Computed values

compound	space group	case	theory	remark	theoretical band gap [eV]	experimental value
monoclinic Ga3PAs2	Cc, No. 9	-	LDA (VWN)	-	0.68	-
rhombohedral Sn4S5Se3	R3m, No. 160	+0.8% (0001) biaxial strain	HSE06@PBE	-	1.26	unstrained SnS1.25Se0.75 (alloy, P-3m1): optical gap = 1.71 eV (300 K, piezoreflectance)
Ge2MoCrTe6	-	sheet, +2% biaxial strain in its plane	LDA	doubtful: the gap is so narrow that the bands may be crossed or inverted	0.13	-
cubic HfZrPtAl	F-43m, No. 216	in the unit cell of HfZrNiAl	PBE	-	0.00	-
BiSbTe3	P3m1	-	rev-vdW-DF2	doubtful: the gap is so narrow that the bands may be crossed or inverted	0.10	-
trigonal MoSSe	P-3m1, No. 164	-	LDA	-	0.48	MoSSe (Janus 1H monolayer, P3m1): optical gap = 1.75 eV (monolayer, 77 K, photoluminescence)
HgAlInS2Se2	C2	-	PBE	-	1.28	-
Cu2O	Pn-3m	-	PBE0	-	2.64	band gap = 2.2 eV (direct)
tetragonal TiO2	P4_2/nmc, No. 137	in the unit cell of ZrO2	PW91	-	1.72	unstrained TiO2 (phase not stated): band gap = 3.0 eV (298 K)
trigonal SnReSe4	P3m1, No. 156	under 1.5 GPa	rev-vdW-DF2	-	0.00	-
trigonal Al6P5N	P31m, No. 157	+1.2% (0001) biaxial strain	LAK	-	2.37	-
trigonal Na2SO	P31m, No. 157	-	PBE0@PBE	-	3.11	-
orthorhombic MgGeN2	Pna21	+1.5% biaxial strain in the (001) plane	HSE06@PBE	-	3.81	MgGeN2 (Pna21): band gap = 4.28 eV (film, optical transmittance)
cubic RbF	Fm-3m, No. 225	in the unit cell of CsF	GW (G0W0 from PBE)	-	8.05	unstrained RbF (rock salt, Fm-3m): band gap = 10.3 eV (mostly low-temperature values)
MgCu2S2	P-4m2	-	LDA	-	0.17	-
tetragonal Co2PtNi5	P4/mmm, No. 123	-	PBE	-	0.00	-
monoclinic ZrTiO4	Pc, No. 7	in the unit cell of HfZrO4	PBEsol+U	-	3.09	unstrained ZrTiO4 (alloy, Pbcn): band gap = 3.65 eV (diffuse reflectance at room temperature)
trigonal GaAlBi2	P3m1, No. 156	(0001) plane strained biaxially by +3%, remaining dimensions unchanged	PBEsol	-	0.00	-
cubic BaZrO3	-	uniaxial [111] strain of -0.5%	r2SCAN	-	3.68	unstrained BaZrO3 (cubic perovskite, Pm-3m): band gap = 5.3 eV
CdPbSSe	R3m	+0.5% biaxial strain in the (11-20) plane	PBEsol	-	0.49	-
tetragonal HfZr2N3	I4/mmm, No. 139	+2% (100) biaxial strain	PBE	-	0.00	-
HfNbV2S8	P2/m	-	LDA	-	0.00	-
cubic SiSe2	Pa-3, No. 205	-	PBEsol	-	0.00	SiSe2 (phase not stated): band gap = 2.4 eV
tetragonal GeTiO4	P-4m2, No. 115	in the unit cell of GeSnO4	r2SCAN	-	1.99	-